At the HSE06 level, Cu-site Fe (FeCu) in CuLa3GeS7 [P6_3] shows a transition level above valence band (+2/+1) of 0.34 eV, a transition level below conduction band (+2/+1) of 2.37 eV, a transition level above valence band (+1/0) of 1.96 eV and a transition level below conduction band (+1/0) of 0.75 eV.
According to r2SCAN with HSE06 band edges, Lu vacancy in Lu2Ge2O7 [P-1] (site 2i at 0.23 0.45 0.24) (remark: further charges may be stable) has a transition level above valence band (+3/+2) of 0.24 eV, a transition level below conduction band (+3/+2) of 5.07 eV, a transition level above valence band (+2/+1) of 0.71 eV, a transition level below conduction band (+2/+1) of 4.59 eV, a transition level above valence band (+1/0) of 1.14 eV and a transition level below conduction band (+1/0) of 4.16 eV.
At the HSE06 level, O-site F (FO) in Au2O7Se2 [Pba2] (Wyckoff position 2a (0, 0, 0.69)) (remark: further charges may be stable) shows a transition level above valence band (+1/0) of 1.59 eV, a transition level below conduction band (+1/0) of 1.40 eV, a transition level above valence band (0/-1) of 2.40 eV and a transition level below conduction band (0/-1) of 0.59 eV.
According to r2SCAN+rVV10, VSe2 [Fmm2] has an exfoliation energy of 20.3 meV/Å², an exfoliation energy of 65 meV/atom, an exfoliation energy from a better stacking of 21.7 meV/Å², a layer ionisation energy of 5.93 eV and a layer electron affinity of 5.29 eV.
According to r2SCAN with HSE06 band edges, Zn on Cu's site in CuZn2AlS4 [I-42m] (remark: further charges may be stable) has a transition level above valence band (+1/-1) of 3.00 eV and a transition level below conduction band (+1/-1) of 0.08 eV.
According to r2SCAN+rVV10, the (11-1) surface of CrPSe3S [C2/m] (ending in Se over Se, P and Cr) has a tensile surface stress averaged over directions of 0.3 N/m.
At the r2SCAN level, a (100) slab of IrAgSr2O6 [P-1] (O termination above O and O) shows an outer atoms move out from slab middle (O) of -0.44 Å.
At the r2SCAN+rVV10 level, a (10-11) slab of InGeTe2 [R-3m] (half a plane of Ge termination above Te) shows a tensile surface stress averaged over directions of 0.7 N/m.
According to HSE06, a missing Al atom (VAl) in AlGaAg2Te4 [I-4] has a transition level above valence band (0/-1) of 0.45 eV, a transition level below conduction band (0/-1) of 1.19 eV, a transition level above valence band (-1/-2) of 0.57 eV, a transition level below conduction band (-1/-2) of 1.08 eV, a transition level above valence band (-2/-3) of 1.02 eV and a transition level below conduction band (-2/-3) of 0.62 eV.
At the r2SCAN level, a random mixed crystal of Cu2Hg0.75Fe0.25SiS4 [Pmn2_1] shows a formation energy of -0.51 eV/atom.
At the r2SCAN+rVV10 level, a random alloy of W0.95V0.05S2 [R3m] shows a formation energy of -0.92 eV/atom.
According to HSE06, Mg on Ga's site next to interstitial H in zinc-blende GaP [F-43m] has a binding energy (positive if they attract) (Fermi level at the valence band's top) of 0.78 eV, a binding energy (positive if they attract) (Fermi level at mid-gap) of 0.78 eV, a binding energy (positive if they attract) (Fermi level at the conduction band's bottom) of -0.20 eV and a binding energy (positive if they attract) (between neutral defects) of 2.41 eV.
According to r2SCAN, a (010) slab of BeCdS2 [Pmc2_1] (S termination above Be) has an outer atoms move out from slab middle (S) of 0.07 Å.
At the r2SCAN level, a neutral Nb vacancy in NbAu2 [P6/mmm] (Nb-rich) shows a unrelaxed formation energy of 1.93 eV and a change of net moment of 0.0 μB.
At the r2SCAN level, a (11-24) slab of Ba3BO3P [P6_3/mmc] (O termination above Ba) (remark: The ionisation energy lies outside the usual range, so it may be wrong) shows an empty surface states below conduction bottom of 0.81 eV and a tensile surface stress averaged over directions of 0.0 N/m.
At the r2SCAN with HSE06 band edges level, Fe on Mg's site in MgZnS2 [Pmc21] shows a zero phonon line (electron capture at charge +1) of 2.44 eV, a relaxation energy (electron capture at charge +1) of 0.34 eV, a mean phonon energy (electron capture at charge +1) of 35 meV, a lower bound on the Huang Rhys factor (electron capture at charge +1) of 9.7, a classical barrier to nonradiative capture (electron capture at charge +1) of 3.20 eV and an emission peak if radiative (electron capture at charge +1) of 2.10 eV.
At the r2SCAN+rVV10 with HSE06 band edges level, Se-site N (NSe) in Ba2AsSe3Br [Pnma] (on the 8d position, fractional coordinates 0.21, 0.0, 0.42) shows a zero phonon line (electron capture at charge 0) of 1.65 eV, a relaxation energy (electron capture at charge 0) of 0.47 eV, a mean phonon energy (electron capture at charge 0) of 21 meV, a lower bound on the Huang Rhys factor (electron capture at charge 0) of 22.7, a classical barrier to nonradiative capture (electron capture at charge 0) of 0.73 eV and an emission peak if radiative (electron capture at charge 0) of 1.18 eV.
According to r2SCAN, F on O's site next to a vacancy of O in HfZrO4 [Pc] (an ordered alloy) has a metastable transition level above valence band (0/-1) of 4.30 eV, a metastable transition level above valence band (-1/-2) of 4.28 eV and a metastable transition level above valence band (-2/-3) of 4.29 eV.
According to r2SCAN with HSE06 band edges, a missing Ag atom (VAg) in Ta4Ag2O11 [R-3c] (chemical potential limit: equilibrium with host decomposition phases) (remark: further charges may be stable) has a formation energy with Fermi level in mid gap of -0.05 eV.
According to r2SCAN, a (110) slab of Al20Ti2Pr [Fd-3m] (half a plane of TiAl termination above 2 Al) has an outer atoms move out from slab middle (Ti) of 0.00 Å and an outer atoms move out from slab middle (Al) of -0.39 Å.
At the r2SCAN+U+rVV10 level, the (010) surface of Bi2CoO3(SO4) [Pbcm] (ending in half a plane of O over Co) shows a surface energy of 0.92 J/m2.
At the r2SCAN level, a (111) slab of In5CaO8 [F-43m] (half a plane of In termination above Ca) shows a work function of 4.42 eV.
At the r2SCAN level, the (100) surface of MnCo4Ga5 [P4/mmm] (ending in half a plane of Ga over MnCo4) shows a work function of 4.11 eV.
According to r2SCAN+rVV10 with HSE06 band edges, Se-site S (SSe) in GeAsSe [Pnna] (under the most favorable growth conditions for the defect) (remark: further charges may be stable) has a formation energy with Fermi level at valence band top (charge 0) of 0.00 eV.
According to HSE06, a native O interstitial (O_i) in Al5Bi3O12 [Ia-3d] has a transition level above valence band (0/-2) of 1.40 eV and a transition level below conduction band (0/-2) of 2.96 eV.
At the r2SCAN level, a (100) slab of Al8Fe4Er [I4/mmm] (ErAl4 termination above Al) shows a work function of 4.28 eV.
At the r2SCAN level, a self-trapped electron in K5Na3Mo4O16 [P1] shows a trapping energy of 1.06 eV, a level below conduction band of 2.32 eV and a distortion energy of 1.26 eV.
At the r2SCAN+rVV10 level, a (10-10) slab of Bi2Cs3Br9 perovskite (half a plane of CsBr termination above 2 Br) shows a tensile surface stress averaged over directions of 0.0 N/m.
According to HSE06, a (010) slab of Zn2CdMg2Se5 [Imm2] (MgSe termination above MgSe, from the bulk band edges) has an electron affinity of 3.79 eV.
According to r2SCAN, a neutral Se vacancy in HfSiSe [P4/nmm] (Se-rich) has a formation energy of 3.98 eV.
At the r2SCAN+rVV10 with HSE06 band edges level, Te-site N (NTe) in ordered Hg0.5Cd0.5Te [P3m1] (under growth conditions most conducive to the defect, on the 1a site at (0, 0, 0.37)) shows a formation energy with Fermi level at valence band top (charge +1) of 4.60 eV, a formation energy with Fermi level at valence band top (charge 0) of 4.03 eV and a formation energy with Fermi level at valence band top (charge -1) of 4.07 eV.
At the r2SCAN+rVV10 level, a (110) slab of AlSb (AlSb termination above AlSb, from the bulk band edges) shows an electron affinity of 3.63 eV. Experimentally, it has an electron affinity of 3.6 eV ((110) face, photoelectric threshold minus the band gap).